Calculated properties

compound  space group  case  method  V/N [A^3/atom]  expt.
ordered Ga0.5Al0.5Se  P-6m2, #187  -  r2SCAN+D3(BJ)  24.7  -
NbRb3O8  I-42m, #121  -  MACE-MPA-0 (machine-learned potential)  17.7  -
InNi2La2  P4/mbm, #127  +1.2% biaxial strain in the (100) plane  MACE-MPA-0 (machine-learned potential)  23.0  -
carbon bisulfide  Cmce, #64  at 2 GPa  rVV10  21.5  -
Cu2Mg2Ba3As4  P-3m1, #164  -1% uniaxial strain along [11-20]  HSE  25.8  -
NiCo3Ag3Cu  P-4m2  -  PET-OMat-S (machine-learned potential)  13.6  -
Hf3Zr2VN6  P3m1  -  GGA-PBEsol  11.1  -
AlZnCuSe3  Cm, #8  -  MACE-MPA-0 (machine-learned potential)  22.9  -
BiAgSrBa  F-43m, #216  -2% biaxial strain in the (111) plane  AM05  33.3  -
Pd9Ni7  I4/mmm, #139  -  r²SCAN  13.2  -
ZrNi2Sb  P63/mmc  -  HSE12  15.6  -
Hf2ZrSe4Te2  Cm  at 4 GPa  r2SCAN+D3(BJ)  24.7  -
6R-tantalum(IV) selenide  -  -0.5% uniaxial strain along [11-20]  rVV10  22.6  unstrained TaSe2 (P63/mmc): volume 21.75 Å³/atom (diffraction)
Au6LuY  Pmm2, #25  +1.5% uniaxial strain along [001]  HSE  19.6  -
ordered Al0.625Ga0.375N  C222, #21  +1.5% uniaxial strain along [100]  r²SCAN  8.8  -
Sn2VTiS8  P2/m, #10  -  rev-vdW-DF2  20.6  -
AlCd4Hf5  P4/mmm, #123  +0.5% biaxial strain in the (001) plane  GGA-PBEsol  19.8  -
Sb4Ta2O11  P-1, #2  -  MACE-MPA-0+D3(BJ) (machine-learned potential)  14.6  -
SnTi  I4/mmm, #139  -  GGA-PBEsol  21.1  -
AlCo8NbTi2  Fmmm, #69  -1% biaxial strain in the (001) plane  GGA-PBEsol  11.4  -
C24H28N2O4  C2/c  at 2 GPa  r2SCAN+D3(BJ)  8.0  C24H28N2O4 (C2/c) at ambient pressure: volume 9.47 Å³/atom (173 K, diffraction)
ZnCa3O  Pm-3m, #221  -1% biaxial strain in the (110) plane  BEEF-vdW  22.8  -
Zr3CP  Cmcm, #63  -  GGA-PBEsol  16.2  -
CdZn2Be3Se3Te3  Cm, #8  -  r²SCAN  23.9  -